Calculated properties

## lanthanum scandate (LaScO3) (P3m1, #156), at the lattice parameters of LaLuO3
MACE-MPA-0 (machine-learned potential) results
elastic stiffness coefficient c11: 142.5 GPa
elastic stiffness coefficient c12: 107.6 GPa
elastic stiffness coefficient c13: 42.99 GPa
elastic stiffness coefficient c33: 79.98 GPa
elastic stiffness coefficient c44: 38.79 GPa

## cubic sodium tantalate (Pm-3m, #221)
HSE06 results
calculated E_gap: 3.6 eV
experiment: NaTaO3 (perovskite, Pnma): band gap 4.0 eV (powder, diffuse reflectance)

## zinc-blende SiGe (F-43m)
SevenNet-0 (machine-learned potential) results
average volume per atom: 22 Å³ per atom

## Ba2MgCl4I2 (I4/mmm), at 0.5 GPa
PBEsol results
(V − V0)/V0: -2.173 %

## ordered NbMoS2.5Se1.5, 2D form, biaxial in-plane strain ε = +1%
PET-OMat-S (machine-learned potential) results
E(ε) − E(0): 2.160 meV/atom
mean in-plane stress (σxx + σyy)/2 (negative in compression): 1.084 N/m

## Ge2Si (Pmn21), -3% uniaxial strain along [001]
LDA results
longest Ge bond length in the first coordination shell: 2.426 Å
average Poisson strain: 0.932 %

## Sn7Ni2LaTm2 (Cmmm, #65)
PBE results
lattice parameter along the a axis: 4.654 Å
unit-cell parameter b: 27.27 Å
c lattice constant: 4.530 Å

## ordered Ta0.5Nb0.5C (Imm2, #44)
PBEsol results
remark: without LO-TO splitting
top zone-centre optical mode: 556 cm^-1